Calculated properties

## Hf3ZnGa3 (C2/m), (001) surface, 12.3 Å film
HSE06 hybrid DFT results
density of states within about 0.2 eV of the Fermi energy: 0.392 states/eV per atom

## francium chromium selenide (FrCrSe₂), (11-20) slab, ca. 8 Å thick, in the ordered crystal's own setting
HISS results
net magnetic moment μ: 0.8 Bohr magnetons per atom

## Ca-La-Ru compound CaLa₂Ru (C2/m, No. 12)
r2SCAN+SOC results
density of states within about 0.2 eV of the Fermi energy: 0.730 states/eV per atom

## Al₆As₅Sb (R3, No. 146)
r2SCAN meta-GGA results
a-axis lattice constant: 7.034 Å
c-axis length: 20.07 Å

## lithium tantalum ruthenium silicide (LiTaRuSi) (F-43m, No. 216)
HSE06 hybrid DFT results
calculated minimum direct band gap: 2.278 eV

## La₃Ag₃Ga₆Al₂In (F222, No. 22)
r2SCAN meta-GGA results
formation energy per atom: -0.6 eV/atom

## BiTeSe₄ (P-1, No. 2), isolated sheet, layer count 1
rVV10 results
avg. NN distance rNN: 2.862 Å
geometric thickness (center to center of the outermost atoms): 3.506 Å
a-axis lattice constant: 4.002 Å
unit-cell parameter b: 6.934 Å

## WSiC2 (R3m)
DFT (PBEsol) results
θD^el: 540.3 K

## Pt-Cu-Zn compound Pt₂Cu₃Zn₃ (Pmmm, No. 47), neutral Cu-on-Pt antisite defect (CuPt), simulation box of 32 atoms
HSE06 hybrid DFT results
density of states within about 0.4 eV of the Fermi energy: 0.260 states/eV per atom

## TbRh2Ge2 (I4/mmm)
DFT (PBEsol) results
a-axis lattice constant: 4.085 Å
c-axis length: 10.27 Å
crystal density: 9.888 g/cm3
avg. NN distance rNN: 2.574 Å
min. internuclear distance: 2.430 Å
experiment: a = 4.114, c = 10.3 Å (diffraction)

## Nb₅BSi₃ (P6₃/mcm, No. 193)
r2SCAN meta-GGA results
a-axis lattice constant: 7.632 Å
c-axis length: 5.267 Å

## Pt₃Ni₅Ge₅Si₃ (Cm, No. 8), neutral Ni-on-Ge antisite defect (NiGe) (site 2 of 4), pure-element reservoirs, 32-atom supercell
DFT (PBEsol) results
E_form: 1.5 eV

## cobalt iron silicide (Co₂FeSi) (Fm-3m, No. 225), Ni at the Si position (NiSi), 1 out of 8
PET-OMat-S (machine-learned potential) results
substitution energy E_sub: 1.1 eV

## lithium niobium oxide (LiNb₂O₄) (Pnnm, No. 58)
DFT-LDA results
density of states within about 0.4 eV of the Fermi energy: 0.488 states/eV per atom

## Mg-Rh-Pd-Ga compound Mg₃RhPd₂Ga₃ (P-62m, No. 189), neutral Rh-on-Ga antisite defect (RhGa), simulation box of 27 atoms
HISS results
density of states within about 0.4 eV of the Fermi energy: 0.318 states/eV per atom

## Rh-Ni compound Rh₃Ni (Pm-3m, No. 221), (111) facet, 4.3 Å slab
PBEsol+DMFT results
maximum dynamically screened moment of a d shell in the paramagnetic state: 0.467 μB
highest instantaneous on-site magnetic moment of the d electrons: 1.312 μB
effective mass enhancement: 1.736

## Cs2NaScH6, (110) film, about 9 Å thick, with I for the outermost H
optB88-vdW results
work function: 3.3 eV

## Co-Pt-Cu compound Co₄Pt₅Cu (P4/mmm, No. 123), Fe at the Co position (FeCo) (site 2 of 2), dopant: Fe, 25%
DFT-LDA results
density of states within about 0.4 eV of the Fermi energy: 1.115 states/eV per atom
spin polarisation in the vicinity of the Fermi level: -41.27 %
total magnetization of the cell: 9.957 μB
maximum site-projected spin moment: 2.784 μB

## rubidium titanium vanadium fluoride (Rb₄TiVF₁₀) (C2/m, No. 12)
DFT (PBEsol) results
atomic volume: 18 Å3/atom

## Zr-Nb-Mn compound ZrNbMn₄ (F-43m, No. 216)
r2SCAN meta-GGA results
density of states within about 0.4 eV of the Fermi energy: 0.870 states/eV per atom
spin polarisation in the vicinity of the Fermi level: 23.19 %
maximum site-projected spin moment: 2.019 μB

## Au₄Cu₂ZrPbTe₈ (Amm2, No. 38)
r2SCAN meta-GGA results
mean nearest-neighbour (NN) distance of zirconium for a coordination number of 4: 2.792 Å

## magnesium iridium oxide (MgIrO₄) (P2₁/c, No. 14), neutral Mg-on-Ir antisite defect (MgIr), pure-element reservoirs, 24-atom supercell
SevenNet-l3i5 (machine-learned potential) results
E_form: -0.2 eV

## MoAl5 (P6322), W substituting for Al (site 3 of 3), 1 in 30
r2SCAN+SOC results
remark: doubtful: it includes the strain energy of another functional's geometry
substitution energy E_sub: 1.3 eV

## vanadium silver sulfide (V₄AgS₈) (I-4m2, No. 119), (001) facet, 9.6 Å slab
r2SCAN+D3(BJ) results
remark: doubtful: the reference from which the result counts may be unsound
E_surf: 0.1 J m-2